With r²SCAN, we obtain for BaSrF4 (space group P21/c) a calculated density of 4.92 g cm⁻³ and an atomization energy per atom of 5.36 eV/atom.

Calculations on BiTeCl (bismuth telluride chloride) (space group P63mc) (gap: HSE06, wavelength: 589, thickness: 500) with r2SCAN+D4 yield a theoretical Kane energy E_P of the lowest direct interband transition of 0.75 eV.

With r²SCAN, we obtain for YRhIr (space group Imma) a heat of formation of -0.83 eV/atom.

With r²SCAN, we obtain for uranium niobium boride (UNb2B4) (space group Immm) a net spin moment of 0.00 μ_B/atom.

Experiment gives Ca3Fe2O5Cl2 (I4/mmm) an optical gap of 2.08 eV (from a direct-gap Tauc fit, at an unstated temperature, by optical absorption). With PBEsol+U+V (U and V by linear response), we obtain for Ca3Fe2O5Cl2 (space group I4/mmm) (element: Fe) a PBEsol+U+V band gap of 3.38 eV.

With r²SCAN, we obtain for SrB2C6 (space group P6/mmm) a theoretical E_gap of 0.00 eV.

With r²SCAN, we obtain for vanadium rhenium boride (V3Re5B4) (space group Amm2) a net spin moment of 0.00 μ_B/atom.

Calculations on rutile germania (space group P42/mnm) with derived from r2SCAN and from AFQMC on cohesion (with the RPA's size correction) yield an AFQMC cohesive energy density of 0.545 eV/Å³.